DFT results

Formula & Symmetry & Case & Theory & Remark & Result & experimental value \\
\hline
CaCu2GaGe & #107 & - & r²SCAN & - & phonon-induced electrical resistivity parallel to the basal plane at 300 K 19.98 μΩ·cm; ρc (phonon-limited, 300 K) 12.73 μΩ·cm; λ 0.545; mean free path le of conduction electrons at 300 K 6.968 nm & - \\
Zr4SnPN2 & #187 & - & r²SCAN & - & phonon-induced electrical resistivity parallel to the basal plane at 300 K 18.64 μΩ·cm; ρc (phonon-limited, 300 K) 64.91 μΩ·cm; λ 0.387; mean free path le of conduction electrons at 300 K 7.377 nm & - \\
Nb4TiCN4 & P-6m2 & - & r²SCAN & - & phonon-induced electrical resistivity parallel to the basal plane at 300 K 23.75 μΩ·cm; ρc (phonon-limited, 300 K) 499.7 μΩ·cm; λ 0.483; mean free path le of conduction electrons at 300 K 5.877 nm & - \\
ordered YHfGe0.5Si0.5 & #99 & at the lattice parameters of Y2Ti2GeSi & PBEsol & - & phonon-induced electrical resistivity parallel to the basal plane at 300 K 42.36 μΩ·cm; ρc (phonon-limited, 300 K) 125.8 μΩ·cm; λ 0.569; mean free path le of conduction electrons at 300 K 3.080 nm & - \\
ScAuSn & #186 & - & PBEsol & doubtful & phonon-induced electrical resistivity parallel to the basal plane at 300 K 36.23 μΩ·cm; ρc (phonon-limited, 300 K) 93.00 μΩ·cm; λ 0.111; mean free path le of conduction electrons at 300 K 22.79 nm & - \\
RuCo2NiSi8 & #123 & (001)-plane biaxial strain: +3% & r²SCAN & - & phonon-induced electrical resistivity parallel to the basal plane at 300 K 34.22 μΩ·cm; ρc (phonon-limited, 300 K) 42.03 μΩ·cm; λ 0.991; mean free path le of conduction electrons at 300 K 4.018 nm & - \\
LaC & #139 & - & r²SCAN & doubtful: the result may have an error that comes from the set-up or the analysis & phonon-induced electrical resistivity parallel to the basal plane at 300 K 109.9 μΩ·cm; ρc (phonon-limited, 300 K) 12.54 μΩ·cm; λ 0.616; mean free path le of conduction electrons at 300 K 5.637 nm & - \\
Hf2CSb & R-3m & on the lattice of Ti2CSb & PBEsol & - & phonon-induced electrical resistivity parallel to the basal plane at 300 K 16.62 μΩ·cm; ρc (phonon-limited, 300 K) 34.82 μΩ·cm; λ 0.561; mean free path le of conduction electrons at 300 K 5.331 nm & - \\
Nb2IrCu & #123 & at the lattice parameters of Nb2IrPd & PBEsol & - & phonon-induced electrical resistivity parallel to the basal plane at 300 K 23.77 μΩ·cm; ρc (phonon-limited, 300 K) 36.41 μΩ·cm; λ 0.945; mean free path le of conduction electrons at 300 K 3.228 nm & - \\
TiPdSi & #187 & - & PBEsol & - & phonon-induced electrical resistivity parallel to the basal plane at 300 K 46.18 μΩ·cm; ρc (phonon-limited, 300 K) 15.27 μΩ·cm; λ 0.279; mean free path le of conduction electrons at 300 K 6.488 nm & - \\
Sn2AsSe & #166 & - & PBEsol & - & phonon-induced electrical resistivity parallel to the basal plane at 300 K 35.07 μΩ·cm; ρc (phonon-limited, 300 K) 41.74 μΩ·cm; λ 1.171; mean free path le of conduction electrons at 300 K 2.952 nm & - \\
CaPdN & #123 & - & r²SCAN & - & phonon-induced electrical resistivity parallel to the basal plane at 300 K 54.18 μΩ·cm; ρc (phonon-limited, 300 K) 2.429 μΩ·cm; λ 0.159; mean free path le of conduction electrons at 300 K 16.90 nm & - \\
Ta2W3CN4 & #187 & at the lattice parameters of Ta2Nb3CN4 & PBEsol & - & phonon-induced electrical resistivity parallel to the basal plane at 300 K 114.9 μΩ·cm; ρc (phonon-limited, 300 K) 242.8 μΩ·cm; λ 1.509; mean free path le of conduction electrons at 300 K 1.570 nm & - \\
HfAgIn & P63/mmc & on the lattice of HfPdIn & r²SCAN & - & phonon-induced electrical resistivity parallel to the basal plane at 300 K 63.54 μΩ·cm; ρc (phonon-limited, 300 K) 9.884 μΩ·cm; λ 0.481; mean free path le of conduction electrons at 300 K 5.000 nm & - \\
HfZrVN2 & #160 & at the lattice parameters of HfZrNbN2 & r²SCAN & - & phonon-induced electrical resistivity parallel to the basal plane at 300 K 90.34 μΩ·cm; ρc (phonon-limited, 300 K) 36.27 μΩ·cm; λ 0.833; mean free path le of conduction electrons at 300 K 2.385 nm & - \\
ordered TaW0.5Mo0.5 & #99 & - & r²SCAN & - & phonon-induced electrical resistivity parallel to the basal plane at 300 K 5.716 μΩ·cm; ρc (phonon-limited, 300 K) 6.488 μΩ·cm; λ 0.300; mean free path le of conduction electrons at 300 K 13.38 nm & - \\
NbIrIn & #189 & - & r²SCAN & - & phonon-induced electrical resistivity parallel to the basal plane at 300 K 77.41 μΩ·cm; ρc (phonon-limited, 300 K) 50.33 μΩ·cm; λ 0.553; mean free path le of conduction electrons at 300 K 5.165 nm & - \\
V2SiSb3 & #115 & at the lattice parameters of Ti2SiSb3 & r²SCAN & - & phonon-induced electrical resistivity parallel to the basal plane at 300 K 72.45 μΩ·cm; ρc (phonon-limited, 300 K) 135.2 μΩ·cm; λ 0.396; mean free path le of conduction electrons at 300 K 3.382 nm & - \\
Pt2CuAl3 & #164 & - & r²SCAN & - & phonon-induced electrical resistivity parallel to the basal plane at 300 K 10.66 μΩ·cm; ρc (phonon-limited, 300 K) 18.34 μΩ·cm; λ 0.462; mean free path le of conduction electrons at 300 K 14.84 nm & - \\
Sc4IrPd3 & #123 & - & r²SCAN & doubtful & phonon-induced electrical resistivity parallel to the basal plane at 300 K 12.45 μΩ·cm & - \\
ZnScSe2 & P4/mmm & on the lattice of MgScSe2 & PBEsol & - & phonon-induced electrical resistivity parallel to the basal plane at 300 K 24.77 μΩ·cm; ρc (phonon-limited, 300 K) 31.23 μΩ·cm; λ 0.475; mean free path le of conduction electrons at 300 K 5.512 nm & - \\
HfPd2P2 & P-3m1 & - & r²SCAN & - & phonon-induced electrical resistivity parallel to the basal plane at 300 K 25.30 μΩ·cm; ρc (phonon-limited, 300 K) 24.12 μΩ·cm; λ 0.674; mean free path le of conduction electrons at 300 K 3.869 nm & - \\
Nb2Ge3 & I4/mmm & - & r²SCAN & - & phonon-induced electrical resistivity parallel to the basal plane at 300 K 71.16 μΩ·cm; ρc (phonon-limited, 300 K) 28.20 μΩ·cm; λ 0.619; mean free path le of conduction electrons at 300 K 4.293 nm & - \\
delafossite CoPdO2 & - & - & PBEsol & - & phonon-induced electrical resistivity parallel to the basal plane at 300 K 3.008 μΩ·cm; ρc (phonon-limited, 300 K) 444.4 μΩ·cm; λ 0.053; mean free path le of conduction electrons at 300 K 47.92 nm & resistivity 3.65 μΩ cm (in the basal plane, 300 K, four top contacts), resistivity 2100 μΩ cm (delafossite, along c, 298 K) \\